tetragonal Zr2Sn (I4/mmm, no. 139) / r2SCAN meta-GGA / volume: 22.5 Å³ per atom
InGa5BAs7 (R3m) / r2SCAN meta-GGA / volume: 22.3 Å³ per atom
HgPbZn3S3Te2 (Cm) / r2SCAN meta-GGA / volume: 26.5 Å³ per atom
Föppl-structure lithium peroxide, [11-20] axis strained uniaxially by -1.5% / r2SCAN meta-GGA / volume: 7.8 Å³ per atom [lab value: unstrained LiO (P63/mmc): volume 8.37 Å³/atom (diffraction)]
monoclinic BaS3 (barium trisulfide) (C2/m, no. 12) / r2SCAN meta-GGA / volume: 24.9 Å³ per atom [lab value: BaS3 (P21212): volume 24.16 Å³/atom (diffraction)]
hexagonal BaO (barium monoxide) (P63/mmc, no. 194), P = 4 GPa / r2SCAN meta-GGA / volume: 23.4 Å³ per atom
SrSn (Cmcm) / SG4 / volume: 33.8 Å³ per atom [lab value: volume 34.25 Å³/atom (diffraction)]
PdAuAgIn (P42/mmc) / OFR2 / volume: 17.0 Å³ per atom
orthorhombic Na3HF2 (Immm, no. 71) / DFT-LDA / volume: 11.9 Å³ per atom
orthorhombic Cd2Mg2STe3 (Amm2, no. 38) / DFT (PBEsol) / volume: 30.9 Å³ per atom
orthorhombic In3AlP3As (Amm2, no. 38) / r2SCAN meta-GGA / volume: 25.0 Å³ per atom
Sn4ZnSe5 (I4) / DFT (PBEsol) / volume: 25.2 Å³ per atom
monoclinic TaTiHf2Nb2Si4 (P2/m, no. 10) / SCAN+rVV10 / volume: 16.1 Å³ per atom
rhombohedral LaH2I (R-3m, no. 166) / r2SCAN+D3(BJ) / volume: 20.8 Å³ per atom
tetragonal ZrRh2Ni (P4/mmm, no. 123) / GAM / volume: 15.0 Å³ per atom
SrInP (P3m1) / r2SCAN meta-GGA / volume: 28.6 Å³ per atom
orthorhombic Zr2TaNbGe2 (Immm, no. 71) / HSE06 hybrid DFT / volume: 18.5 Å³ per atom
YCo2Ge2 (I4/mmm), -1.5% biaxial strain in the (001) plane / MACE-MPA-0 (machine-learned potential) / volume: 15.7 Å³ per atom
monoclinic Na2HfBr6 (C2/m, no. 12) / r2SCAN meta-GGA / volume: 31.4 Å³ per atom
orthorhombic La2PdCuAl4 (Amm2, no. 38) / r2SCAN+SOC / volume: 21.0 Å³ per atom
cubic PtCu3 (Pm-3m, no. 221) / MS0 / volume: 12.1 Å³ per atom
rhombohedral HgGa4Sb4S (R3m, no. 160) / r2SCAN meta-GGA / volume: 28.3 Å³ per atom
tetragonal Mg2PbSiSb4 (I-4, no. 82) / HISS / volume: 32.6 Å³ per atom
Ta6GaSb (Pm-3) / LAK / volume: 18.6 Å³ per atom